DFT results

1. SiGe (010) (Imm2), d_slab = 7.9 Å, hydrogen termination: HSE06@PBE ionization energy 4.92 eV
2. monoclinic Li₂SO₄ (100), 8.1 Å slab: HSE06@PBE ionization energy 8.54 eV
3. Cd3S2Se (P3m1), (11-20) surface, 4.3 Å film: DFT-LDA ionization energy 6.12 eV
4. antifluorite K₂S (111), 8.3 Å slab: vdW-DF-cx ionization energy 2.85 eV
5. CuPt-type InGaAs₂ (11-20), 4.2 Å slab: DFT (PBE) ionization energy 5.07 eV
6. In₂NP (11-20) (P3m1), 3.8 Å slab: PBE+D3(BJ) ionization energy 5.36 eV
7. GeSiN₂O, film with its surfaces parallel to the (100) planes, ~10 Å thick, indexed on the ordered crystal's axes, outermost N replaced by P: DFT (PBE) ionization energy 5.71 eV
8. MoSSe (P63mc), sheet, 3 layers: PBE+D3(BJ) (remark: doubtful) ionization energy 3.83 eV
9. BN (110) (F-43m), 7.7 Å slab: DFT (PBE) ionization energy 6.59 eV
10. gallium aluminum arsenide (GaAlAs₂) (C2), (100) surface, 20.3 Å slab: DFT (PBE) ionization energy 5.12 eV
11. tungsten molybdenum oxide (WMoO₆) (Pmn2₁), 2D sheet, N = 2 layers: HSE06@PBE ionization energy 9.29 eV
12. Zn₅Se₄Te (11-20) (R3m), 4.0 Å slab: DFT-LDA ionization energy 5.83 eV
13. InGaAsSb (11-20) (P3m1), 8.6 Å slab: r2SCAN meta-GGA ionization energy 5.05 eV
14. GeSn₂N₄ (010) (P2₁/m), 5.0 Å slab: r2SCAN meta-GGA ionization energy 5.82 eV
15. lithium niobite (LiNbO₂), (11-20) surface, 7.2 Å slab: DFT (PBEsol) ionization energy 3.05 eV
16. Ge₂Sb₂S₅ (P-3m1), 2D sheet, 1 layer thick: rev-vdW-DF2 ionization energy 5.75 eV
17. Li3LaBi2 (P-3m1), (10-10) surface, 16.2 Å film: r2SCAN meta-GGA ionization energy 3.85 eV
18. HfSSe (P3m1), sheet, 1 layer: HSE06@PBE ionization energy 6.20 eV
19. ZrSeS, sheet: HSE06@PBE ionization energy 6.33 eV
20. HgZnSeTe (11-20) (P3m1), 6.5 Å slab: SCAN ionization energy 5.71 eV
21. cadmium zinc telluride (Cd₄ZnTe₅) (Imm2), (100) surface, 9.2 Å slab: DFT-LDA ionization energy 5.43 eV
22. GeSiO4 (Pc), (010) surface, 10.2 Å film: PBE0@PBE ionization energy 9.74 eV
23. MgCdSSe (11-20) (P3m1), 6.2 Å slab: RPBE+D3 ionization energy 5.92 eV
24. InGaSSe (R3m), 2D sheet, N = 3 layers: PBE+D3(BJ) (remark: doubtful) ionization energy 5.72 eV
25. zinc telluride (ZnTe) (P6₄22), (10-10) surface, 6.2 Å slab: HSE06@PBE ionization energy 5.11 eV; vs observed: ZnTe (cubic): ionisation energy 5.76 eV (298 K, photoelectric threshold)
26. 4H-ZnS (10-10), 16.7 Å slab: PBEsol+D3 ionization energy 5.91 eV; vs observed: ZnS (phase not stated): ionisation energy 7.5 eV (photothreshold)
27. magnesium zinc oxide (MgZn₄O₅) (I-4), (100) surface, 10.8 Å slab: r2SCAN meta-GGA ionization energy 6.18 eV
28. copper oxide (Cu₂O) (Pn-3m), (111) surface, 7.5 Å slab: vdW-DF-C09 ionization energy 4.96 eV; vs observed: ionisation energy 5.78 eV ((111) face, 90 K, 6 eV laser photoemission)
29. Cr2I5Cl, sheet: r2SCAN meta-GGA (remark: doubtful) ionization energy 6.39 eV
30. Ga4AlAs5 (Cm), (11-20) surface, 8.1 Å film: DFT-LDA ionization energy 5.24 eV
31. Bi₃Sb₃Se₄Te₅ (Cm), 2D sheet, 1 layer thick: PBE+D3(BJ) (remark: doubtful) ionization energy 5.12 eV
32. GeTi₂O₆ (001) (C2), 17.8 Å slab: DFT (PBEsol) ionization energy 7.06 eV